First-principles data

Crystal	Symmetry	Case	Theory	Remark	Result	experiment
NaPbHfNbO₆	F4̄3m	-	LDA	doubtful: it includes the strain energy of another functional's geometry	formation enthalpy -2.83 eV per atom	-
N (nitrogen)	P6₃/mmc	+2% biaxial (0001) strain at constant perpendicular cell length	DD-r2SCANH	-	calculated band gap 14.66 eV	N2 (Pa-3): optical gap 8.5 eV (film, 6 K, VUV absorption)
cubic perovskite rubidium calcium hydride	-	-	TPSS	-	direction-averaged hole mass mh (harmonic mean) 1.749 mₑ	-
Ag₇In	Fm3̄m	-	r2SCAN	-	average volume per atom 17.8 A^3/atom	-
CdBe₃S₃Se	Pmm2	-	mBEEF	-	average volume per atom 17.5 A^3/atom	-
Lu₅BiS₄	Immm	-	r2SCAN+SOC	-	density of states within about 0.2 eV of the Fermi energy 0.394 states/eV per atom	-
HfSiC₂	R3m	-	PBEsol	-	strong optical absorption onset E_onset at 10 μm⁻¹ 1.641 eV; power reflection coefficient at 589 nm 36.88 %; refractive index at a wavelength of 589 nm 3.825; Im(ñ) at 589 nm 0.981; refractive index at a wavelength of 193 nm 2.236; Im(ñ) at 193 nm 2.160	-
RbLiRhF₆	P312	-	AM05	-	magnetization M 0.11 μ_B/atom	-
MgHg₃S₂Se₂	R3m	-	PBEsol+D3(BJ)	-	single-crystal elastic constant C44 8.39 GPa; Poisson's ratio from the Hill-averaged bulk and shear moduli 0.421; polycrystalline longitudinal elastic wave velocity vl 3.288 km/s; isotropic aggregate VS 1.216 km/s; Debye temperature from elastic constants 138.8 K	-
Mo₂PtSe₆	C2/m	-	SevenNet-0 (machine-learned potential)	doubtful: it includes the strain energy of another functional's geometry	formation enthalpy -0.53 eV per atom	-
CdPb₄S₅	I4/mmm	-	mBJ	-	calculated band gap 1.45 eV	-
V10NbW	C2/m	C2/m order	HSEsol	-	density of states within about 0.4 eV of the Fermi energy 1.153 states/eV per atom	-
Ta2ZnC	R-3m	-	PET-OMAD-S (machine-learned potential)	-	single-crystal elastic constant C44 107.6 GPa; Poisson's ratio from the Hill-averaged bulk and shear moduli 0.268; polycrystalline longitudinal elastic wave velocity vl 4.902 km/s; isotropic aggregate VS 2.760 km/s; Debye temperature from elastic constants 380.2 K	-
Zr₂PdAuGa₂	P3m1	P3m1 configuration, 25% heteroatomic pairs	r2SCAN	doubtful: it includes the strain energy of another functional's geometry	formation enthalpy -0.71 eV per atom	-
Pd	Im-3m	-	MEAM (force field)	-	ΔE relative to P63/mmc 159.3 meV per atom	-
MgSc2SnO6	P-6m2	-	optPBE-vdW	-	average electron effective mass 0.65 mₑ	-